Computed values

sodium hafnium sulfide NaHfS2 in #166 / r²SCAN, for the best-conducting or the mean polarisation / threshold energy for interband transitions to give ε″ = 1 (most conductive or averaged polarisation) 2.96 eV / lowest plasmon energy for the most conductive or the average polarisation 1.98 eV
magnesium zinc fluoride Mg2ZnF6 in #136 / r2SCAN / K0 109 GPa
niobium nitride NbN in #189 / PBEsol / net spin moment 0.00 Bohr magnetons per atom
KNb(BO3)2 in R-3 / optB86b-vdW / cell volume per atom 12.4 Å^3/atom
post-perovskite CaTiO3 in Cmcm / HSE06 (remark: without LO-TO splitting) / ω_max(Γ) 767 cm⁻¹
YRh6Si3P in #187 / PBEsol with the coupling to phonons / electronic specific heat coefficient γ 9.06 mJ/(mol K²)
intermetallic Zr3Rh4 in #148 / r2SCAN / net spin moment 0.00 Bohr magnetons per atom
intermetallic BaBi in #221 / r²SCAN+rVV10 / density ρ 7.34 g/cm³ / atomization energy per atom 3.34 eV atom⁻¹ / total DOS at the Fermi energy 1.331 per eV per atom
LiMoAsO6 in #146 / HSE06 / theoretical direct band gap 3.67 eV
SrS7O22 in P1 / r²SCAN+rVV10 / cell volume per atom 14.4 Å^3/atom
TiAl3-type TaPd3 / r²SCAN, for the best-conducting or the mean polarisation / lowest plasmon energy for the most conductive or the average polarisation 9.92 eV
rubidium lutetium fluoride RbLuF4 in #63 / r2SCAN / cell volume per atom 20.0 Å^3/atom
Ba2YNbO6 in Fm-3m / r2SCAN / electron density-of-states effective mass 5.35 m_0 / m*e along the lightest axis 0.78 m_0 / largest principal value of the conduction-band effective mass tensor 0.78 m_0 / energy of the next band above the CBM at the same k-point, relative to the CBM 0.00 eV / m*_DOS,h 7.18 m_0 / hole effective mass in the lightest direction 2.19 m_0
magnesium indium nitride Mg3In2N in #166 / r2SCAN / cell volume per atom 18.8 Å^3/atom
alpha-CsCl in #221 / r²SCAN+rVV10 / ΔEf -2.34 eV atom⁻¹; vs expt.: formation enthalpy = -443.1 kJ/mol (298.15 K, evaluated thermochemical data)
intermetallic CaMoPt in #216 / PBE / ΔEf 0.38 eV atom⁻¹
potassium lithium niobium sulfide KLi2NbS4 in #121 / r²SCAN+D3 / theoretical Kane energy EP of the lowest direct interband transition 1.08 eV
Li2GeF6 in #162 / r2SCAN / ΔEf -2.95 eV atom⁻¹
intermetallic Hf4Al3 in #191 / r2SCAN / density ρ 9.89 g/cm³ / energy above the convex hull of competing phases -44 meV/atom / atomization energy per atom 5.62 eV atom⁻¹ / total DOS at the Fermi energy 0.33 per eV per atom; vs expt.: density = 9.844 g/cm³ (X-ray)
calcium lutetium selenide CaLu2Se4 in #141 / DD-r²SCANH with spin-orbit coupling / Eg^dir − Eg (DD-r2SCANH) 0.00 eV
KTl(SeH)2 in #87 / G0W0 with spin-orbit coupling / theoretical VBM–CBM gap 3.01 eV
CsTi2Sb2H in #123 / PBEsol / ρph(300 K) along the most conductive axis 18.36 μΩ cm / resistivity anisotropy ρ_max/ρ_min 27.99 / ρph(77 K) from Ziman's resistivity formula 4.27 μΩ cm / relative temperature coefficient of the electron-phonon resistivity, d(ln ρ)/dT, at 300 K 0.37 % per K / Drude relaxation time at 300 K 13.7 fs / unscreened plasma energy ħω_p calculated with the PBEsol functional 3.63 eV
francium yttrium actinium sulfide Fr2YAcS4 in #164 / r²SCAN, of the electrons alone, at long wavelengths / n 2.119 / birefringence magnitude 0.089
tantalum niobium oxide TaNb2O3 in #189 / r2SCAN / ΔEf -1.76 eV atom⁻¹
ScBO3 in #36 / r2SCAN / cell volume per atom 11.5 Å^3/atom; vs expt.: ScBO3 (R-3c): volume = 9.93 Å³/atom (diffraction)
mercury rhenium oxide HgReO4 in #14 / r²SCAN+rVV10 / density ρ 7.62 g/cm³ / energy above the convex hull of competing phases -30 meV/atom / atomization energy per atom 4.78 eV atom⁻¹; vs expt.: HgReO4 (phase not stated): density = 7.23 g/cm³
In4As2Se3 in #44 / r2SCAN / net spin moment 0.00 Bohr magnetons per atom
TiOF2 in P4/mmm / optB86b-vdW / density ρ 3.00 g/cm³ / energy above the convex hull of competing phases 94 meV/atom; vs expt.: TiOF2 (cubic, Pm-3m): density = 3.09 g/cm³ (X-ray diffraction)
Nd2O3 in P-3m1 / r2SCAN / density ρ 7.21 g/cm³ / energy above the convex hull of competing phases 6 meV/atom; vs expt.: density = 7.24 g/cm³ (hexagonal, 298 K)
Ti2B2C in R-3m / r²SCAN, from the Fermi surface / mean intraband plasma frequency 3.83 eV
Ni(OH)2 in #92 / r2SCAN / maximum local magnetic moment 1.61 μB / magnetisation μ0M 0.00 T / FM stabilisation energy against the most favourable competing order -93 meV per magnetic atom; vs expt.: Ni(OH)2 (beta, brucite type, P-3m1): ordered moment = 2 μB (powder, for Ni, neutron diffraction)
CsCl-type YZn / r2SCAN / electrical resistivity due to phonon scattering at 300 K in the direction of highest conductivity, calculated with r²SCAN 38.64 μΩ cm / ratio of the largest to the smallest principal resistivity calculated with r2SCAN 1 / r2SCAN electron-phonon resistivity at 77 K in the Ziman approximation 7.16 μΩ cm / temperature coefficient of the phonon-limited resistivity at 300 K in r2SCAN 0.35 % per K / Drude mean free time of electrons at 300 K from the r2SCAN functional 6.2 fs / r2SCAN plasma frequency 4.52 eV